Benchmark for CrSe (P63/mmc)

### Density
| source | value | notes |
|---|---|---|
| PBEsol | 6.425 g/cm³ | calculated |
| expt. | 6.1 g/cm³ | - |

### Lattice constant c
| source | value | notes |
|---|---|---|
| PBEsol | 5.819 Å | calculated |
| expt. | 6.03 Å | diffraction |
| expt. | 6.019 Å | diffraction |
| expt. | 6.02 Å | NiAs type, given for 50-53.5 at% Se |

### Lattice constant a
| source | value | notes |
|---|---|---|
| PBEsol | 3.668 Å | calculated |
| expt. | 3.674 Å | NiAs type |
| expt. | 3.71 Å | NiAs type, 298 K |
| expt. | 3.69 Å | NiAs type |

### Volume
| source | value | notes |
|---|---|---|
| LDA | 15.52 Å³/atom | calculated |
| PBEsol | 16.92 Å³/atom | calculated |
| WC | 17.47 Å³/atom | calculated |
| HSE06 | 19.26 Å³/atom | calculated |
| MACE-MPA-0 (machine-learned potential) | 19.12 Å³/atom | calculated |
| BLYP | 19.3 Å³/atom | calculated |
| MS0 | 19.15 Å³/atom | calculated |
| r2SCAN | 19.26 Å³/atom | calculated |
| vdW-DF-cx | 18.55 Å³/atom | calculated |
| LAK | 19.49 Å³/atom | calculated |
| TM | 17.87 Å³/atom | calculated |
| PET-OMat-S (machine-learned potential) | 19.56 Å³/atom | calculated |
| expt. | 17.97 Å³/atom | diffraction |
| expt. | 17.69 Å³/atom | diffraction |